First-principles data

In (I4/mmm) | DFT-PBE | average volume per atom 27.4 Å³ per atom; vs experiment: volume = 25.49 Å³/atom (diffraction)
Y2Mn2O3S3 (P-4m2) | PW91 | total magnetic moment per atom 0.76 Bohr magnetons per atom
YHfN2 (P4/mmm), on the lattice of LaHfN2 | LDA (VWN) | density of electronic states g(E) within roughly 0.2 eV on either side of the Fermi level 0.240 states/eV per atom | mean magnitude of the group velocity on the Fermi surface 8.350 10⁵ m/s
MgAl2SiO6 (P-3m1), -1.5% biaxial strain in the (0001) plane | PBE+D3(BJ) | electron band mass 0.48 m_0
tetragonal LaOCl (P4/nmm), +3% biaxial strain in the (001) plane, other dimensions held | DFT-PBE (remark: without LO-TO splitting) | ω_max(Γ) 423 cm-1
KNaSbNbO6 (F-43m), -1.5% biaxial strain in the (110) plane | HSE06@PBE | computed minimum vertical band gap 4.412 eV
SnPbO3 (Amm2) | GW (G0W0 from PBEsol) | computed band gap 2.87 eV; vs experiment: SnPbO3 (Fd-3m): band gap = 2.8 eV (powder, UV-vis diffuse reflectance)
LaBiAl2O6 (P4/mmm) | SevenNet-l3i5+D3(BJ) (machine-learned potential) | elastic stiffness c44 143.2 GPa | VRH Poisson's ratio 0.272 | polycrystalline longitudinal sound velocity 6.901 km/s | vt (polycrystal) 3.865 km/s | elastic Debye temperature θD 579.5 K
SrAl4 (I4/mmm), +1.5% uniaxial strain along [001] | DFT-PBE | E_strain 1.518 meV per atom | σ_uniaxial (tensile > 0) 1.477 GPa
Ga4Se3S (P3m1) | DFT (LDA) | average volume per atom 23.0 Å³ per atom
BaSrTi2O6 (P4/mmm), +3% uniaxial strain along [001], other dimensions held | GLLB-SC | computed minimum vertical band gap 3.906 eV; vs experiment: BaSrTi2O6 (alloy, Pm-3m): smallest direct gap = 3.96 eV (film, optical transmittance)
In4BP3As2 (R3m) | DFT-PBEsol | density of electronic states g(E) within roughly 0.2 eV on either side of the Fermi level 0.052 states/eV per atom
Cu2PI (P-6m2) | PBE+D3(BJ) | average volume per atom 22.1 Å³ per atom
FeRhPtAl (Pmmm), at 3 GPa | DFT-PBEsol | density of electronic states g(E) within roughly 0.2 eV on either side of the Fermi level 0.821 states/eV per atom | mean magnitude of the group velocity on the Fermi surface 2.862 10⁵ m/s | spin polarisation in the vicinity of the Fermi level -68.06 % | maximum spin magnetic moment on a single atom 2.968 Bohr magnetons
GeSi2N4 (P21/m), -2.4% biaxial strain in the (001) plane | PET-MAD-S 1.6 (machine-learned potential) | E_strain 17.23 meV per atom | average in-plane normal stress (+ tensile, − compressive) -10.84 GPa
Ni2AsBr (P-6m2) | DFT (r2SCAN) | average volume per atom 16.4 Å³ per atom
Mo6AgPt (Pm-3) | DFT-PBEsol | density 11.89 g/cc | average nearest-neighbor distance 2.548 Å | length of lattice vector a 4.970 Å | ⟨d⟩ from the Ag site to its 12 NNs 2.781 Å
Mo2S3Se (P3m1) | PBE+D3(BJ) | average volume per atom 17.8 Å³ per atom
t-Te, at 4.5 GPa | PBE+D3(BJ) | length of lattice vector a 4.111 Å | unit cell dimension c 5.944 Å | density 7.308 g/cc | average nearest-neighbor distance 2.937 Å | shortest Te–X distance (X in the first shell) 2.937 Å | longest Te bond length in the first coordination shell 2.937 Å; vs experiment: Te (hexagonal, helical chains, P3121) at ambient pressure: a = 4.45, c = 5.95 Å (295 K); Te (hexagonal-rhombohedral, P3121) at ambient pressure: density = 6.24 g/cm³ (293 K)
CaPbTi2O6 (Pmm2) | DFT (r2SCAN) (remark: doubtful) | hole effective mass (harmonic mean over directions) 1.385 m_0
MgMnO2 (P3m1) | DFT (LDA) | maximum spin magnetic moment on a single atom 4.707 Bohr magnetons
Cs2ClBr (P4/mmm), -3% biaxial strain in the (001) plane | PBEsol+D3(BJ) | average volume per atom 32.6 Å³ per atom
InGaP2 (Cm) | DFT-PBE | density 4.343 g/cc | average nearest-neighbor distance 2.436 Å | length of lattice vector a 13.30 Å | unit-cell edge length b 8.086 Å | unit cell dimension c 9.655 Å | cell angle beta (conventional cell) 133.5 °
cubic LuH2 | PET-OMAD-S (machine-learned potential) | average volume per atom 10.2 Å³ per atom; vs experiment: volume = 10.62 Å³/atom (diffraction)